formula, space group, system, theory, remark, result, experiment
monoclinic AsCl2F, "Cm, monoclinic", pressure: 3 GPa, TASK, -, "calculated direct gap Eg,dir 4.327 eV", -
CdHf3N4, Pm-3m, -, BEEF-vdW, -, Hill-averaged Poisson ratio 0.252; longitudinal wave velocity of the polycrystalline aggregate 5.897 km s⁻¹; S-wave velocity of the polycrystalline material 3.397 km s⁻¹; Debye temperature derived from elastic moduli 488.6 K, -
1T-TaSe2, P-3m1, -0.8% uniaxial strain along [11-20], rVV10, -, volume 22.7 Å3/atom, unstrained TaSe2 (P63/mmc): volume 21.67 Å³/atom (diffraction)
Rb2AgNbO4, I-42m, -, SevenNet-l3i5+D3(BJ) (machine-learned potential), -, formation enthalpy -1.73 eV per atom, -
monoclinic Ga4N3P, "Pm, monoclinic", using the Al4N3P cell parameters, PBEsol, -, minimum optical phonon frequency ω_min at the Γ point (imaginary modes negative) 74.02 1/cm, -
AgGaSe2O8, C2/m, -3% biaxial strain in the (001) plane, r²SCAN+D3(BJ)-ATM, -, volume 12.6 Å3/atom, -
trigonal AlGeP, "P3m1, trigonal", -, LDA, -, minimum optical phonon frequency ω_min at the Γ point (imaginary modes negative) 72.61 1/cm, -
tetragonal strontium gold indium germanide SrAuIn2Ge, "I4mm, tetragonal", +0.5% [110] uniaxial strain, PBEsol, -, volume 24.1 Å3/atom, -
α-N, "Pa-3, cubic", pressure: 4.5 GPa, PBEsol+D3(BJ), doubtful: the result may have an error that comes from the set-up or the analysis, minimum optical phonon frequency ω_min at the Γ point (imaginary modes negative) 28.52 1/cm, -
Mg2SiSe4, I-42m, -, r2SCAN, -, mean electronic dielectric constant ε∞ 4.560; direction-averaged n(0) 2.135; double refraction (ne − no) 0.013, -
RbAsTe2, R3m, -, PET-OMAD-S (machine-learned potential), -, K0 29 GPa, -
orthorhombic intermetallic LaIn2, "Imma, orthorhombic", -, r2SCAN, "doubtful: the average over energy may be far from the value at the Fermi level itself, and can even change the other way", mean density of states in a window of roughly ±0.4 eV centred on EF 0.634 states/eV per atom, -
cubic GeO4Ti, "F-43m, cubic", -, PET-OMAD-S (machine-learned potential), doubtful: the cell and its end members may not have kept one structure, excess enthalpy over a mechanical mixture of Fd-3m TiO2 and Fd-3m GeO2 -56.68 meV atom⁻¹, -
monoclinic strontium calcium gold silicide Sr2CaAu3Si6, "C2/m, monoclinic", -, PBEsol, -, K0 74 GPa, -
trigonal zirconium tantalum aluminum carbide ZrTa3Al2C2, "P3m1, trigonal", -, HSE06, doubtful: it includes the strain energy of another functional's geometry, formation enthalpy -0.70 eV per atom, -
monoclinic Cu2O3SSc2, "Cm, monoclinic", -, PBEsol, -, hole eff. mass (directional harmonic avg.) 0.887 m_0; shear modulus (VRH average) 36.56 GPa; polycrystalline Young's modulus (Hill) 97.93 GPa; Hill-averaged Poisson ratio 0.339; longitudinal wave velocity of the polycrystalline aggregate 5.666 km s⁻¹, -
rhombohedral AsIn8P7, "R3m, rhombohedral", -, PET-OMAD-S (machine-learned potential), -, formation enthalpy -0.20 eV per atom, -
RaSnF6, R-3, -, r2SCAN, -, mean electronic dielectric constant ε∞ 2.325; direction-averaged n(0) 1.525; double refraction (ne − no) 0.028, -
SrGe2Te3, P-3m1, -, rSCAN, -, average electron effective mass 0.22 m_0, -
orthorhombic intermetallic TiTaAl4, "Amm2, orthorhombic", -, r2SCAN, -, volume 15.8 Å3/atom, -
MgTi2O4, Fd-3m, "+2% uniaxial strain along [001], other dimensions held", PET-MAD-S 1.6 (machine-learned potential), without LO-TO splitting, top zone-centre optical mode 599 1/cm, -
rhombohedral CrPb3SeTe3, "R3m, rhombohedral", -, AM05, -, calculated bandgap energy 0.00 eV, -
tetragonal palladium chloride PdCl4, "I41md, tetragonal", -, PBEsol, -, volume 21.8 Å3/atom, -
tetragonal barium gold zinc silicide BaAuZn2Si, "I4mm, tetragonal", -, MS2, -, volume 21.1 Å3/atom, -